Computed values

We ran hybrid DFT (HSE06) on MnAgK2Br6 [C2/m] (AFM, alternating (001) planes) and found that its net magnetic moment μ is 0.00 μB/atom. When Ni2Co2Fe3Mn3 [P4mm] is calculated with MEAM (force field), the wavenumber of the lowest-lying optical phonon at the Brillouin zone centre (negative if imaginary) is 50.41 cm^-1. When CoPt7 [I4/mmm] is calculated with PBEsol+DMFT (remark: not the ground state), the largest long-lived d-shell local moment in the paramagnetic state is 1.886 μ_B and the instantaneous d-shell moment (maximum over sites) is 2.008 μ_B. We ran DFT (r2SCAN) on Ir3Zn4 [R-3m] and found that its mean atomic volume is 14.8 A^3/atom. We ran hybrid DFT (HSE06) on PbTlBr3 [Pnma] and found that its theoretical band gap is 3.41 eV. When rock-salt scandium nitride ((110) plane strained biaxially by +0.75%) is calculated with DFT (PBEsol), the mean atomic volume is 11.3 A^3/atom. Experimentally, unstrained ScN (Fm-3m) has a volume of 11.46 Å³/atom (diffraction). We ran DFT (r2SCAN) on Al4Ga4P5As3 [P3m1] and found that its E_form is -0.58 eV per atom. We ran DFT (PBEsol) on Lu6TeSSe [Cm] (keeping the Sc6TeSSe lattice) and found that its DOS within ~0.2 eV of EF is 0.661 states/eV per atom.